Calculated properties

At the PBEsol level, a neutral gallium vacancy (V_{Ga}) (site 1 of 3) in monoclinic ordered Ga0.5Al0.5Sb [Pm, No. 6] (24-site supercell) shows a computed largest gap near EF of 0.214 eV and a computed HOMO-LUMO gap of 0.000 eV.

At the HSE06@PBE level, a neutral oxygen vacancy (V_{O}) in spinel zinc gallate [Fd-3m, No. 227] (28-site supercell) shows a computed largest gap near EF of 1.867 eV and a computed HOMO-LUMO gap of 1.867 eV.

At the PBE0 level, a neutral N vacancy (site 2 of 2) in beta-Si3N4 [P63/m] (28-atom cell) shows a computed largest gap near EF of 3.062 eV, a computed HOMO-LUMO gap of 0.000 eV, a net spin magnetic moment per cell of 1 μB and a maximum local spin moment of 0.109 μB. Experimentally, undoped Si3N4 (amorphous) has a band gap of 5.0 eV (approximate value).

According to LDA, trigonal Ga5AlN6 [P3m1, No. 156] has a computed largest gap near EF of 2.059 eV and a computed HOMO-LUMO gap of 2.059 eV.

At the PBEsol level, a neutral I interstitial in wurtzite CuI [P63mc] (36-atom cell) shows a computed largest gap near EF of 1.260 eV and a computed HOMO-LUMO gap of 0.000 eV. In the lab, undoped CuI (γ, F-43m) shows a band gap of 3.1 eV (direct).

At the SCAN level, a neutral Se vacancy in MgHgSeTe [P3m1] (36-atom cell) shows a computed largest gap near EF of 0.646 eV and a computed HOMO-LUMO gap of 0.646 eV.

According to PBE, neutral antisite selenium on the sulfur sublattice (Se_{S}) (site 5 of 5) in trigonal Mg3Zn3S5Se [P3m1, No. 156] (36-site supercell) has a computed largest gap near EF of 1.781 eV and a computed HOMO-LUMO gap of 1.781 eV.

According to HSE06@PBE, a neutral Mg-on-Zn antisite in MgZn3O4 [P-43m] (32-atom cell) has a computed largest gap near EF of 3.115 eV and a computed HOMO-LUMO gap of 3.115 eV. As measured, Mg0.25Zn0.75O (alloy, wurtzite, P63mc) has a band gap of 3.8 eV (film, 300 K, optical absorption).

According to WC, InGa2Al3N6 [Cm] has a computed largest gap near EF of 2.121 eV and a computed HOMO-LUMO gap of 2.121 eV.

According to PBEsol, a neutral strontium vacancy (V_{Sr}) (next to 3 Se and 3 Te) in hexagonal Sr3SeTe2 [P-6m2, No. 187] (24-site supercell) (remark: doubtful: the moment doesn't fit the electron count, so bands are partly filled on this k-mesh) has a computed largest gap near EF of 1.830 eV and a computed HOMO-LUMO gap of 0.000 eV.

At the PBE level, AgAlTe2 [I-42d] shows a computed largest gap near EF of 1.160 eV and a computed HOMO-LUMO gap of 1.160 eV. Measurements on it find a band gap of 2.3 eV.

According to HSE06@PBE, neutral interstitial carbon (C_{i}) in orthorhombic LiC [Immm, No. 71] (32-site supercell) has a computed largest gap near EF of 2.220 eV and a computed HOMO-LUMO gap of 2.220 eV.

At the r2SCAN level, a neutral Hg vacancy (site 2 of 3) in CdHgTe2 [Cm] (36-atom cell) shows a computed largest gap near EF of 0.560 eV and a computed HOMO-LUMO gap of 0.000 eV.

According to r2SCAN+D3(BJ), a gallium-for-germanium substitution (Ga_{Ge}) (site 1 of 2) in monoclinic ordered Ge0.75Si0.25O2 [C2/m, No. 12] (doped with 16.7% gallium) has a computed largest gap near EF of 3.315 eV and a computed HOMO-LUMO gap of 0.000 eV.

At the HSE06 level, neutral antisite selenium on the antimony sublattice (Se_{Sb}) in rhombohedral NaSbSeTe [R3m, No. 160] (28-site supercell) (remark: doubtful) shows a computed largest gap near EF of 0.451 eV and a net spin magnetic moment per cell of 1 μB.

At the HSEsol level, rhombohedral La2TiBiO6 [R3, No. 146] shows a computed largest gap near EF of 1.663 eV, a computed HOMO-LUMO gap of 1.480 eV and a maximum local spin moment of 0.117 μB.